r2SCAN meta-GGA run on B2 CoTi, no spin finished: mean atomic volume = 12.8 Å3/atom
r2SCANh run on CdO32Sn15Ti8 (No. 8) finished: mean atomic volume = 15.1 Å3/atom
r2SCAN+rVV10 run on Y2CuS (Cmcm) finished: mean atomic volume = 21.3 Å3/atom
r2SCAN+rVV10 run on CoNb3Se8 (P2/m) finished: mean atomic volume = 21.7 Å3/atom
r2SCAN meta-GGA run on Ru4SiV3 (No. 229) finished: mean atomic volume = 13.1 Å3/atom
r2SCAN+rVV10 run on ordered ZnTe0.8S0.2 (No. 82) finished: mean atomic volume = 26.2 Å3/atom
r2SCAN meta-GGA run on AgGa5S4Se4 (No. 81) finished: mean atomic volume = 23.2 Å3/atom
r2SCAN meta-GGA run on ordered Hf0.5Ti0.5W2 (No. 216) finished: mean atomic volume = 17.6 Å3/atom
r2SCAN meta-GGA run on Cu5La2Pd (No. 11) finished: mean atomic volume = 17.9 Å3/atom
r2SCAN meta-GGA run on CsGaS2-mC16 (C2/c) finished: mean atomic volume = 31.6 Å3/atom; vs lab value: volume = 30.83 Å³/atom (diffraction)
r2SCAN meta-GGA run on In2O6W (No. 19) finished: mean atomic volume = 12.3 Å3/atom
r2SCANh run on N5OZr6 (No. 12) finished: mean atomic volume = 12.0 Å3/atom
r2SCAN+rVV10 run on Hf3Te4 (No. 176) finished: mean atomic volume = 28.8 Å3/atom
r2SCAN meta-GGA run on Co8Sn4Y3 (No. 186) finished: mean atomic volume = 17.1 Å3/atom
r2SCAN meta-GGA run on HfN2W (No. 62) finished: mean atomic volume = 10.9 Å3/atom
r2SCANh run on Au6Se5Tl4 (No. 190) finished: mean atomic volume = 28.2 Å3/atom
DFT (PBEsol) run on OSc3Zr (No. 8) finished: mean atomic volume = 18.4 Å3/atom
DFT (PBEsol) run on body-centered cubic V finished: mean atomic volume = 12.9 Å3/atom; vs lab value: volume = 13.94 Å³/atom (diffraction)
r2SCAN meta-GGA run on K3O4V (No. 121) finished: mean atomic volume = 20.1 Å3/atom; vs lab value: volume = 17.82 Å³/atom (diffraction)
r2SCAN meta-GGA run on Ba4MnRe2O12 (R-3m) finished: mean atomic volume = 14.0 Å3/atom
r2SCAN meta-GGA run on La16OsSi11 (No. 81), no spin finished: mean atomic volume = 28.8 Å3/atom
r2SCAN+rVV10 run on PbBi2Se4 (R-3m) finished: mean atomic volume = 29.0 Å3/atom
r2SCAN meta-GGA run on Fe17Ni12 (No. 217) finished: mean atomic volume = 11.5 Å3/atom
r2SCAN+rVV10 run on Er2TeS (R3m) finished: mean atomic volume = 23.6 Å3/atom
optB86b-vdW run on HfNI (R-3m) finished: mean atomic volume = 20.6 Å3/atom
r2SCAN+rVV10 run on CuHg2InS4 (Pmn21) finished: mean atomic volume = 23.2 Å3/atom
r2SCAN meta-GGA run on EuCu2O4 (I41/a) finished: mean atomic volume = 11.3 Å3/atom
r2SCAN meta-GGA run on SbSiZr (No. 129) finished: mean atomic volume = 20.4 Å3/atom
HSE06 hybrid DFT run on Ag2O9W2Zn2 (No. 165) finished: mean atomic volume = 12.6 Å3/atom
r2SCAN+rVV10 run on Cu2HgSe2SnTe2 (No. 42) finished: mean atomic volume = 27.0 Å3/atom
HSE06 hybrid DFT run on MnO6RhSm2 (No. 2) finished: mean atomic volume = 11.7 Å3/atom
r2SCAN+D4 run on BiS3Sb (No. 62) finished: mean atomic volume = 25.2 Å3/atom